{"formula": "CaCo2Ge2", "sg": "I4/mmm, tetragonal", "case": "at the lattice parameters of CaCo2Sn2", "xc": "r2SCAN+rVV10", "remark": "doubtful: a control may not isolate what it is meant to, or may not be quite as described", "density of states within about 0.2 eV of the Fermi level [states/eV per atom]": 0.650}
{"formula": "BaRh2Sn", "sg": "P63/mmc", "case": "-3% biaxial strain in the (10-10) plane", "xc": "BLYP", "density of states within about 0.2 eV of the Fermi level [states/eV per atom]": 0.623}
{"formula": "Au3BiTe4", "sg": "C2/m, monoclinic", "xc": "HSE06 hybrid DFT", "density of states within about 0.2 eV of the Fermi level [states/eV per atom]": 0.237}
{"formula": "D019 Fe3Ga", "case": "(0001) in-plane biaxial strain of -1.5%", "xc": "GAM", "density of states within about 0.2 eV of the Fermi level [states/eV per atom]": 0.967, "spin polarisation near the Fermi level [%]": -59.17, "largest spin moment on one atom [μB]": 2.606, "energy relative to the unstrained cell [meV/atom]": 6.375, "mean in-plane stress, positive in tension [GPa]": -4.897, "lab value": "unstrained Fe3Ga (Fm-3m): ordered moment 2.5 μB (for Fe)"}
{"formula": "Sc2CoRh3Sn2", "sg": "Fmmm, orthorhombic", "case": "+3% [100] uniaxial strain, lateral dimensions fixed", "xc": "HSE12s", "density of states within about 0.2 eV of the Fermi level [states/eV per atom]": 0.379}
{"formula": "Sc6RuTe2", "sg": "P-62m, hexagonal", "xc": "GGA-PBEsol", "remark": "doubtful: the cells may differ in a second way, such as a distortion that only some of them made, so their differences needn't come from the stated change", "density of states within about 0.2 eV of the Fermi level [states/eV per atom]": 1.031}
{"formula": "MoMn3Se4", "sg": "P-43m, cubic", "xc": "r2SCAN meta-GGA", "remark": "doubtful", "density of states within about 0.2 eV of the Fermi level [states/eV per atom]": 0.611, "spin polarisation near the Fermi level [%]": -100, "largest spin moment on one atom [μB]": 4.074}
{"formula": "PtAg6", "sg": "I4/mmm", "xc": "GGA-PBEsol", "density of states within about 0.2 eV of the Fermi level [states/eV per atom]": 0.315}
{"formula": "W2MoCo3", "sg": "Pmm2", "xc": "MS-B86bl", "density of states within about 0.2 eV of the Fermi level [states/eV per atom]": 1.109}
{"formula": "ordered Hf0.5Zr0.5Si", "sg": "P4/mmm, tetragonal", "case": "uniaxial [100] strain of +1%", "xc": "r2SCAN meta-GGA", "density of states within about 0.2 eV of the Fermi level [states/eV per atom]": 0.211, "mean Fermi velocity [10⁵ m/s]": 4.205, "energy relative to the unstrained cell [meV/atom]": 0.523, "uniaxial stress, positive in tension [GPa]": 0.858}
{"formula": "Ge3Si2C", "sg": "P3m1", "case": "+4.5% shear strain between [11-20] and [0001]", "xc": "HSE06 hybrid DFT", "density of states within about 0.2 eV of the Fermi level [states/eV per atom]": 0.064}
{"formula": "La2Zn5Sn3", "sg": "P-4m2, tetragonal", "case": "at the lattice parameters of La2Zn5Ga3", "xc": "GGA-PBEsol", "density of states within about 0.2 eV of the Fermi level [states/eV per atom]": 0.332}
{"formula": "CaIr2In2", "sg": "I4/mmm, tetragonal", "case": "uniaxial [001] strain of +2%", "xc": "GGA-PBEsol", "density of states within about 0.2 eV of the Fermi level [states/eV per atom]": 0.456, "energy relative to the unstrained cell [meV/atom]": 2.236, "uniaxial stress, positive in tension [GPa]": 1.633}
{"formula": "BaIrCu2", "sg": "R-3m, rhombohedral", "case": "at the lattice parameters of BaNiCu2", "xc": "HISS", "density of states within about 0.2 eV of the Fermi level [states/eV per atom]": 0.336, "mean Fermi velocity [10⁵ m/s]": 6.321}
{"formula": "molybdenum diphosphide", "sg": "Cmc2_1, orthorhombic", "case": "uniaxial [100] strain of -1.5%", "xc": "vdW-DF-cx", "density of states within about 0.2 eV of the Fermi level [states/eV per atom]": 0.158}
{"formula": "VSe3", "sg": "Cmcm, orthorhombic", "case": "under an applied pressure of 1 GPa", "xc": "DFT-LDA", "density of states within about 0.2 eV of the Fermi level [states/eV per atom]": 0.419}
{"formula": "GaIn3N2Sb2", "sg": "Pm, monoclinic", "xc": "DFT-LDA", "density of states within about 0.2 eV of the Fermi level [states/eV per atom]": 0.295}
{"formula": "SrBiF6", "sg": "R-3m, rhombohedral", "case": "under an applied pressure of 8 GPa", "xc": "OFR2", "density of states within about 0.2 eV of the Fermi level [states/eV per atom]": 0.319}
{"formula": "LaYSbBi", "sg": "R3m, rhombohedral", "case": "uniaxial [11-20] strain of -2%", "xc": "WC", "density of states within about 0.2 eV of the Fermi level [states/eV per atom]": 0.162, "mean Fermi velocity [10⁵ m/s]": 6.006}
{"formula": "HfWTi3C5", "sg": "R3m, rhombohedral", "xc": "MS0", "density of states within about 0.2 eV of the Fermi level [states/eV per atom]": 0.202}
{"formula": "Au5Al2", "sg": "I4/mmm, tetragonal", "case": "under an applied pressure of 2.5 GPa", "xc": "HSE06 hybrid DFT", "remark": "doubtful: it relaxed to a cell whose proportions differ from the given one's by over 8%", "density of states within about 0.2 eV of the Fermi level [states/eV per atom]": 0.206}
{"formula": "TiNbAl6", "sg": "C2/m, monoclinic", "xc": "DFT-LDA", "density of states within about 0.2 eV of the Fermi level [states/eV per atom]": 0.338}
{"formula": "Zr3Se2", "sg": "I4/mmm, tetragonal", "case": "under an applied pressure of 1.5 GPa", "xc": "DFT-LDA", "density of states within about 0.2 eV of the Fermi level [states/eV per atom]": 0.461}
{"formula": "TaW4Cr4", "sg": "I4/mmm, tetragonal", "xc": "HSE06 hybrid DFT", "density of states within about 0.2 eV of the Fermi level [states/eV per atom]": 0.380}